Computed values

Compound & Space group & Case & Functional & Remark & Result & measured \\
\hline
CoFeMn$_4$Pt$_4$ & Amm2 & - & PBEsol & - & cell volume per atom 13 Å3/atom & - \\
IK$_4$Sb$_2$Se$_7$Y$_2$ & Cm & widely separated impurity pair & PET-OMat-S (machine-learned potential) & - & pair interaction energy E$_{int}$ (negative values indicate attraction) 0.824 eV & - \\
AlNi$_2$Ta(110) & Fm-3m & 10.5 Å thick film & r2SCAN+rVV10 & - & surface formation energy 2.5 J m-2 & - \\
AlCaNi & - & (010) thin film, roughly 8 angstroms thick, using the ordered phase's crystallographic axes, outermost nickel atoms replaced by cobalt & HSE06 & doubtful: the result may owe much to the strain of another method's geometry & WF 2.9 eV & - \\
Ta2WAl & P4/mmm & (110) surface, 7.0 Å film & r2SCAN+SOC & - & surface formation energy 2.5 J m-2 & - \\
CdS$_{10}$Te$_6$Zn$_{15}$ & Cm & close dopant pair & r2SCAN & - & pair interaction energy E$_{int}$ (negative values indicate attraction) -0.016 eV & - \\
CuMnBiSe3 & P21/m & (100) surface, 15.1 Å film & PBEsol & not the ground state & maximum spin magnetic moment on a single atom 4.128 μ_B & - \\
O$_3$TiY & R3c & - & HSE06 & - & maximum spin magnetic moment on a single atom 0.736 μ_B; excess enthalpy over a mechanical mixture of R-3c Ti$_2$O$_3$ and R-3c Y$_2$O$_3$ -30.73 meV per atom & O3TiY (Pnma): ordered moment = 0.753 μB (for Ti, 2 K, neutron powder diffraction) \\